First-principles data

Crystal	Symmetry	Case	Theory	Remark	Result	experiment
Ge1 Hg1 Sr2	I4/mmm, no. 139	-	r2SCANh	-	volume per atom 30 Å^3/atom	-
1T-vanadium ditelluride	P-3m1, no. 164	+2.25% [1-100]/[11-20] shear strain	HSE06+D3(BJ)	-	lowest Γ-point phonon frequency excluding acoustic modes (imaginary reported as negative) 108.2 1/cm	-
WC-type zirconium monotelluride	-	+1.5% [11-20] uniaxial strain, lateral dimensions fixed	CHGNet 0.3.0 (machine-learned potential)	doubtful: it relaxed to a cell whose proportions differ from the given one's by over 8%	strain-induced change in total energy 2.187 meV atom⁻¹; applied uniaxial stress (σ > 0 for tension) 1.778 GPa	-
scheelite-type YVO4	I41/a	+1% uniaxial strain along [001]	DFT (r2SCAN)	-	volume per atom 12 Å^3/atom	unstrained YVO4 (I41/amd): volume 13.28 Å³/atom (diffraction)
Al3 C2 N1 Ti6	Cm, no. 8	-2.4% (010) biaxial strain	DFT (r2SCAN)	-	volume per atom 13 Å^3/atom	-
Ir2 Pb3 Sn1	Pn-3m, no. 224	+1.5% [001]/[110] shear strain	PET-OMAD-S+D3(BJ) (machine-learned potential)	-	lowest Γ-point phonon frequency excluding acoustic modes (imaginary reported as negative) 50.98 1/cm	-
LaPtZn	P-6m2	-	DFT (r2SCAN)	-	volume per atom 22 Å^3/atom	-
Ca2 O6 Sc1 Ta1	P4/mmm, no. 123	-	HSE06+BSE	-	index of refraction at 589 nm (excitons included) 2.226	-
Ag3 V1	Pm-3m, no. 221	-	DFT-PBEsol	-	incompressibility 117 GPa	-
CuSn2GaO4	C2/m	+3% uniaxial strain along [001], other dimensions held	DFT-PBEsol	-	strain-induced change in total energy 8.343 meV atom⁻¹; applied uniaxial stress (σ > 0 for tension) 6.217 GPa	-
Al2 In4 N3 P3	C222, no. 21	-	MACE-MPA-0 (machine-learned potential)	-	lowest Γ-point phonon frequency excluding acoustic modes (imaginary reported as negative) 66.23 1/cm	-
Ga1 Ir1 Ru1 V1	F-43m, no. 216	-	DFT (LDA)	without LO-TO splitting	highest optical phonon frequency at Γ 228 1/cm	-